First-principles data

DFT (LDA) run on YIr2In (space group P63/mmc), on the lattice of YNi2In finished: density of states within about 0.2 eV of the Fermi energy = 1.121 states/eV per atom
DFT (r2SCAN) run on cubic RbTlRuF6 (rubidium thallium ruthenium fluoride) (space group F-43m), lattice fixed to that of KTlRuF6 finished: calculated E_gap = 0.00 eV
hybrid DFT (HSE06) run on tetragonal Y2SeO6 (space group I-42m) finished: atomic volume = 13.4 Å3/atom
PBEsol+D3 run on Na2MgGeS4 (space group I-42m) finished: calculated minimum vertical band gap = 2.373 eV
PET-OMat-S (machine-learned potential) run on Ba4Zn6TlInSn8 (space group I-42m) finished: atomic volume = 28.1 Å3/atom
DD-RSH-CAM run on orthorhombic Bi3NbO7 (bismuth niobium oxide) (space group C2221), biaxial ε∥ = +0.8%, (010) plane finished: calculated E_gap = 3.40 eV
DFT (PBEsol) run on trigonal PbTiAs2O8 (space group P-3) (remark: doubtful) finished: average electron effective mass = 2.28 mₑ
BLYP run on monoclinic Pd-Cu-Sn compound Pd4Cu3Sn2 (space group C2/m) finished: density of states within about 0.2 eV of the Fermi energy = 0.280 states/eV per atom
rev-vdW-DF2 run on tetragonal Pt2NbGe2 (platinum niobium germanide) (space group I4/mmm) finished: density of states within about 0.2 eV of the Fermi energy = 0.971 states/eV per atom
MACE-MPA-0 (machine-learned potential) run on La2NiO4 (space group I4/mmm), -1% biaxial strain in the (001) plane finished: energy difference ΔE with respect to the unstrained lattice = 1.985 meV/atom, direction-averaged in-plane stress σip (positive for tension) = -2.372 GPa
DFT (r2SCAN) run on rhombohedral FrCrS2 (francium chromium sulfide) (space group R-3m), up-up-down-down antiferromagnetic order finished: magnetic moment = 0.00 Bohr magnetons per atom
DFT (r2SCAN) run on tetragonal GeSi5C6 (space group P-4m2) finished: calculated minimum vertical band gap = 1.729 eV
PBE0 run on monoclinic PbLaAgSe3 (lead lanthanum silver selenide) (space group P21/m) finished: calculated E_gap = 2.69 eV
HSE06+D3(BJ) run on tetragonal NaHSe (sodium hydroselenide) (space group P4mm) finished: average electron effective mass = 0.37 mₑ
HSE06+D3(BJ) run on orthorhombic CI3F (space group Pnma), lattice fixed to that of CBr3F finished: calculated minimum vertical band gap = 2.557 eV, directional harmonic mean hole mass ⟨1/mh*⟩⁻¹ = 0.749 mₑ
DFT (PBEsol) run on tetragonal Mn-Cu-Ga compound Mn2CuGa (space group P4/mmm) finished: enthalpy of formation = 0.01 eV/atom
r²SCAN+D3(BJ) run on monoclinic C8H8N4O2 (space group P21/c), at 0.5 GPa finished: atomic volume = 8.4 Å3/atom [experiment: C8H8N4O2 (P21/c) at ambient pressure: volume 8.95 Å³/atom (100 K, diffraction)]
DFT (PBEsol) run on CoFePtNi (space group P4mm) finished: enthalpy of formation = 0.02 eV/atom
hybrid DFT (HSE06) run on Ag3Zn6Ga2BO12 (space group I222), +2.25% biaxial strain in the (010) plane, other dimensions held finished: calculated E_gap = 1.60 eV
DFT (r2SCAN) run on tetragonal ordered Ta1.5Nb0.5Mo (space group I4/mmm), biaxial ε∥ = -0.5%, (001) plane finished: lattice strain Δd/d0 of the (001) planes = 0.491 %
DFT (PBEsol) run on orthorhombic NaSbO3 (sodium metaantimonate) (space group Cmcm), +1% uniaxial strain parallel to [010] finished: energy difference ΔE with respect to the unstrained lattice = 0.905 meV/atom, uniaxial stress (tension positive) = 2.575 GPa
SevenNet-0 (machine-learned potential) run on CoNiIr (space group P3m1) finished: frequency of the lowest Γ-point optical mode (negative values denote imaginary frequencies) = 90.03 cm^-1
DFT (r2SCAN) run on LuPt2Al2 (space group P4/nmm), +1% uniaxial strain along [110] finished: density of states within about 0.2 eV of the Fermi energy = 0.445 states/eV per atom, energy difference ΔE with respect to the unstrained lattice = 0.743 meV/atom, uniaxial stress (tension positive) = 1.428 GPa
hybrid DFT (HSE06) run on hexagonal V-Cu compound VCu3 (space group P63/mmc) (remark: not the ground state) finished: atomic volume = 13.2 Å3/atom